Simulation summary

Mo3Se5Te, nanosheet | PBEsol (remark: doubtful) | electron affinity χ 3.62 eV
LaYO3 (lanthanum yttrium oxide) (P3m1, No. 156), -3.6% biaxial strain in the (11-20) plane | PBE | ΔE vs. the undeformed cell 19.87 meV/atom | ⟨σ∥⟩ (tension positive) -5.896 GPa
beta-MoGe2 (I4/mmm) | PBE | volume 15.4 A^3/atom [measured: MoGe2 (Pnma): volume = 15.65 Å³/atom (diffraction)]
Ca2AuN (Fm-3m, No. 225) | r2SCAN | volume 18.9 A^3/atom [measured: Ca2AuN (Cmcm): volume = 19.89 Å³/atom (diffraction)]
CdCo3O4 (Pm, No. 6) | r2SCAN (remark: not the ground state; doubtful: it includes the strain energy of another functional's geometry) | ΔEf -1.03 eV atom⁻¹
WMoCo6 (P-6m2) | PBE | unit-cell parameter a 5.103 angstrom | lattice parameter c 4.087 angstrom | density 11.41 g/cm³ | mean nearest-neighbour (NN) spacing 2.496 angstrom | shortest W–X distance (X in the first shell) 2.546 angstrom | longest W bond length in the first coordination shell 2.552 angstrom
α-cobalt | r2SCAN | electronic density of states near the Fermi level (within about 0.2 eV) 0.775 states/eV per atom | Fermi velocity averaged over the Fermi surface 3.615 10⁵ m/s | spin polarisation near the Fermi level -68.30 % | maximum spin magnetic moment on a single atom 1.898 Bohr magnetons [measured: ordered moment = 1.71 μB (powder, for Co)]
Hf3ZrC4 (Pm-3m, No. 221) | MACE-MPA-0 (machine-learned potential) | GH 199.9 GPa | aggregate Young's modulus Y (VRH) 485.6 GPa | elastic stiffness coefficient c11 555.7 GPa | elastic stiffness coefficient c12 147.4 GPa | elastic stiffness coefficient c44 197.2 GPa | isotropic Poisson ratio (VRH) 0.214
Hf5ZrN6 (P2/m), -1% biaxial strain in the (001) plane | PBEsol | volume 11.3 A^3/atom
FePdPt2 (Pmmm, No. 47), +2.25% shear strain between [010] and [100] | EAM (force field) | ΔE vs. the undeformed cell 2.200 meV/atom | τ 2.258 GPa
Cd6S2Se3Te (P31m, No. 157) | LDA | harmonic average of the effective mass of holes over crystal directions 0.192 m_e
C15 ZrV2 (Fd-3m), -3.6% biaxial strain in the (001) plane | LDA+SOC | theoretical band gap 0.00 eV [measured: unstrained ZrV2 (Fd-3m): band gap = 0 eV (a metal, no gap)]
Ti3VSi4 (Pmmm, No. 47) | MACE-MPA-0 (machine-learned potential) | GH 48.91 GPa | aggregate Young's modulus Y (VRH) 131.2 GPa
RbNaH2O2 (Pm, No. 6), +3% biaxial strain in the (001) plane | PBE0 | theoretical band gap 4.81 eV
Mg2Zn2S3Se (P3m1, No. 156), +2.4% biaxial strain in the (10-10) plane | HSE06@PBE | theoretical Eg (direct) 2.700 eV
hexagonal palladium silicide | PBEsol | theoretical band gap 0.00 eV [measured: band gap = 0 eV (a metal, no gap)]
FeCo2Pt (Pmm2, No. 25) | PBEsol | electronic density of states near the Fermi level (within about 0.2 eV) 0.912 states/eV per atom | Fermi velocity averaged over the Fermi surface 2.629 10⁵ m/s | spin polarisation near the Fermi level -56.73 % | maximum spin magnetic moment on a single atom 2.698 Bohr magnetons
La5AgPb3 (P63/mcm), +2.4% biaxial strain in the (10-10) plane | PBE | ΔE vs. the undeformed cell 7.597 meV/atom | ⟨σ∥⟩ (tension positive) 1.523 GPa
TaSe2 (P63/mmc) | r²SCAN+rVV10 | electronic density of states near the Fermi level (within about 0.2 eV) 0.766 states/eV per atom | GH 26.35 GPa | aggregate Young's modulus Y (VRH) 66.79 GPa | elastic stiffness coefficient c11 168.6 GPa | elastic stiffness coefficient c12 56.28 GPa | elastic stiffness coefficient c13 7.03 GPa
HfVTi2O8 (Cmmm, No. 65), +1.6% uniaxial strain along [100] | vdW-DF-C09 | theoretical band gap 0.00 eV
matlockite-type BaFCl (P4/nmm, No. 129), +2.4% biaxial strain in the (001) plane, other dimensions held | PET-OMat-S (machine-learned potential) | ΔE vs. the undeformed cell 7.333 meV/atom | ⟨σ∥⟩ (tension positive) 1.891 GPa
ZrSiO4 (zirconium silicate) (Cmmm, No. 65), at 6 GPa | PBEsol | longest Si bond length in the first coordination shell 1.872 angstrom | (V − V0)/V0 -2.297 %
Fe2Co3Pt3 (Fmmm, No. 69), on the lattice of Fe2Co3Ni3 | PBE | magnetic moment 1.27 μB/atom
Ca2FeI6 (Fm-3m, No. 225) | MACE-MPA-0 (machine-learned potential) | volume 36.4 A^3/atom